With HSE06, we obtain for half-Heusler TiIrAs (+0.5% biaxial strain parallel to (001)) a computed bandgap energy of 1.5 eV. With r2SCAN+D3(BJ), we obtain for MgMoN₂ (space group P6₃/mmc) a lowest optical-branch frequency at the BZ center (negative for an imaginary mode) of 126.6 cm⁻¹, a mean electronic dielectric constant ε∞ of 11.09 and a long-wavelength refractive index n∞ averaged over polarisation directions of 3.330. Calculations on TiTa₂Mo₅ (space group I4/mmm) with mBEEF yield a cell volume per atom of 16 Å³ per atom. Calculations on Tl3VO4 (space group Imm2) (-0.75% uniaxial strain along [100]) with r2SCAN yield a lowest optical-branch frequency at the BZ center (negative for an imaginary mode) of 25.15 cm⁻¹, a mean electronic dielectric constant ε∞ of 5.205 and a long-wavelength refractive index n∞ averaged over polarisation directions of 2.281. With PBEsol, we obtain for RhIn₂ (space group Cmc2₁) (-1.5% [001] uniaxial strain) (remark: without LO-TO splitting) a highest Γ-point phonon frequency of 230 cm⁻¹. With mBJ, we obtain for ScSbO4 (space group Cmmm) an average electron effective mass of 0.44 m_0. With HISS, we obtain for Au3VTe4 (space group P-43m) (on the lattice of Ag3VTe4) a computed bandgap energy of 1.2 eV. With SCAN, we obtain for Cd₂SeTe (space group P-4m2) (-0.75% [001] uniaxial strain) a computed bandgap energy of 0.8 eV. Calculations on ScInW₂O₈ (space group P-3m1) (pressurized to 4 GPa) with r2SCAN yield a cell parameter a of 5.754 Å, a lattice parameter c of 6.907 Å, a density of 5.497 g/cc, a mean NN distance of 1.872 Å, a shortest O–neighbor distance in the first coordination shell of 1.740 Å and a maximum distance from O to its first-shell neighbors of 1.782 Å. With r2SCAN, we obtain for RbSrH₂F (space group P4/mmm) a directionally averaged hole effective mass (harmonic mean) of 0.877 m_0. Calculations on Fr₂KLuI₆ (space group Fm-3m) with PBEsol (remark: doubtful) yield a directionally averaged hole effective mass (harmonic mean) of 1.167 m_0. Calculations on SrIn₂I₄ (space group C2/m) with r2SCAN (remark: doubtful: it includes the strain energy of another functional's geometry) yield a heat of formation of -1.3 eV per atom. With MACE-MPA-0 (machine-learned potential), we obtain for BaAu2B2 (space group I4/mmm) a cell volume per atom of 20 Å³ per atom. Calculations on Zr2C (space group P42/mnm) with r2SCAN yield an intrinsic resistivity at 300 K of 27 uOhm cm. With PBEsol, we obtain for Ti2Cd (space group I4/mmm) a heat of formation of -0.1 eV per atom. Calculations on CdZn₃Se₃Te (space group Pmm2) (-1.2% [010] uniaxial strain) with LDA yield a strain energy of 0.802 meV per atom and a tension-positive uniaxial stress of -0.876 GPa. Calculations on Hf₂RhAl₃ (space group R-3m) with LDA yield a heat of formation of -0.7 eV per atom. Calculations on CuPt₄ (space group I4/m) (+1.6% biaxial strain in (001), no Poisson relaxation) with MEAM (force field) (remark: without LO-TO splitting) yield a highest Γ-point phonon frequency of 154 cm⁻¹. Calculations on Cs₂Ca₂SbBi (space group P4mm) with SevenNet-0 (machine-learned potential) (remark: doubtful: it relaxed to a cell whose proportions differ from the given one's by over 8%) yield a cell volume per atom of 46 Å³ per atom. Calculations on LuSc3N4 (space group P-43m) with PBEsol yield a directionally averaged hole effective mass (harmonic mean) of 1.622 m_0, a Voigt–Reuss–Hill shear modulus of 42.61 GPa, a Hill-averaged Young's modulus of 116.4 GPa, a c11 of 173.6 GPa and a c12 of 129.8 GPa. With GFN1-xTB (tight binding), we obtain for Zr₃S₂Se₄ (space group R3) (remark: doubtful: it relaxed to a cell whose proportions differ from the given one's by over 8%; without LO-TO splitting) a highest Γ-point phonon frequency of 259 cm⁻¹. Calculations on Rb₂ZnF₆ (space group Fm-3m) with HSE06 yield a heat of formation of -1.9 eV per atom. Calculations on wurtzite ZnTe (space group P63mc) (+1.5% uniaxial strain along [0001]) with r2SCAN yield a cell volume per atom of 29 Å³ per atom. Experimentally, unstrained ZnTe (P63mc) has a volume of 27.59 Å³/atom (diffraction). With r2SCAN, we obtain for RuIrNi2Si8 (space group P4/mmm) a heat of formation of -0.4 eV per atom. Calculations on Cu3S2 (space group R32) with HSE06 yield a cell volume per atom of 16 Å³ per atom. Calculations on Pb₃CdTe₄ (space group C2/m) with PET-OMAD-S (machine-learned potential) yield a lowest optical-branch frequency at the BZ center (negative for an imaginary mode) of 41.65 cm⁻¹. Calculations on chalcopyrite MgSiP2 (space group I-42d) with PET-OMAD-S (machine-learned potential) yield a bulk modulus B0 of 74 GPa. With MS2, we obtain for LaMg₂Si₂ (space group I4/mmm) a DOS near EF (about ±0.2 eV) of 0.428 states/eV per atom. With HSE06, we obtain for Zr₂Sn (space group I4/mmm) a bulk modulus B0 of 114 GPa. With r2SCAN, we obtain for B₂NP (space group R3m) a heat of formation of -0.4 eV per atom. With SevenNet-l3i5 (machine-learned potential), we obtain for CaAl2Te4 (space group P4/nbm) (+1% biaxial strain in the (001) plane) a strain energy of 0.949 meV per atom and a mean biaxial stress (tension positive) of 0.464 GPa. Calculations on Mg₃HfZrTiN₆ (space group C2) with PBEsol yield a computed bandgap energy of 0.7 eV.